Computed values

formula  space group  case  theory  remark  highest-frequency Γ mode without LO–TO splitting [1/cm]  experiment
Ir4Sb4Se3S  R3  -  DFT (r2SCAN)  without LO-TO splitting  328  -
L12 TiCo3  Pm-3m  -  DFT (PBEsol)  without LO-TO splitting  297  -
BaPdTe2  I-4m2  -  SevenNet-l3i5 (machine-learned potential)  without LO-TO splitting  120  -
V3Ru2Ir  C2/m  same cell size and shape as V3Co2Ir  DFT (r2SCAN)  without LO-TO splitting  313  -
Pb4SnSe5  R-3m  -  DFT (PBEsol)  without LO-TO splitting  153  Pb0.8Sn0.2Se (alloy, Fm-3m): highest zone-centre phonon = 49 cm⁻¹ (film, 300 K, infrared reflectance)
Ni8Al3C  P422  -  DFT (r2SCAN)  without LO-TO splitting  553  -
CsRbSrTe2O8  R3m  -  r2SCAN+D3(BJ)  without LO-TO splitting  850  -
NiB  Cmcm  +4.5% shear strain between [010] and [100]  DFT (PBEsol)  without LO-TO splitting  788  -